## orthorhombic ordered W0.5Mo0.5 (space group Cmme, #67), +2% biaxial strain in the (010) plane
MACE-MPA-0 (machine-learned potential) results
remark: without LO-TO splitting
highest phonon wavenumber at q = 0 (without LO–TO splitting): 211 1/cm

## delta-Al3Ni2
r²SCAN results
remark: without LO-TO splitting
highest phonon wavenumber at q = 0 (without LO–TO splitting): 384 1/cm

## tetragonal ZrSi5N8 (space group I-4, #82)
GFN1-xTB (tight binding) results
remark: without LO-TO splitting
highest phonon wavenumber at q = 0 (without LO–TO splitting): 839 1/cm

## B2 rubidium bromide, +0.75% uniaxial strain along [110]
PBEsol results
remark: without LO-TO splitting
highest phonon wavenumber at q = 0 (without LO–TO splitting): 78 1/cm
experiment: RbBr (Fm-3m): highest zone-centre phonon = 88 cm⁻¹ (film, far-infrared transmission)

## orthorhombic CdNb (space group Pmma, #51)
SevenNet-l3i5 (machine-learned potential) results
remark: without LO-TO splitting
highest phonon wavenumber at q = 0 (without LO–TO splitting): 158 1/cm

## W3MoO12 (space group P4), +0.75% biaxial strain in the (001) plane
MACE-MPA-0 (machine-learned potential) results
remark: without LO-TO splitting
highest phonon wavenumber at q = 0 (without LO–TO splitting): 1022 1/cm

## MgCdCo2O4 (space group Pm)
PET-OMat-S (machine-learned potential) results
remark: not the ground state; without LO-TO splitting
highest phonon wavenumber at q = 0 (without LO–TO splitting): 516 1/cm

## trigonal AlGa3In2N6 (space group P3m1, #156)
PBEsol results
remark: without LO-TO splitting
highest phonon wavenumber at q = 0 (without LO–TO splitting): 760 1/cm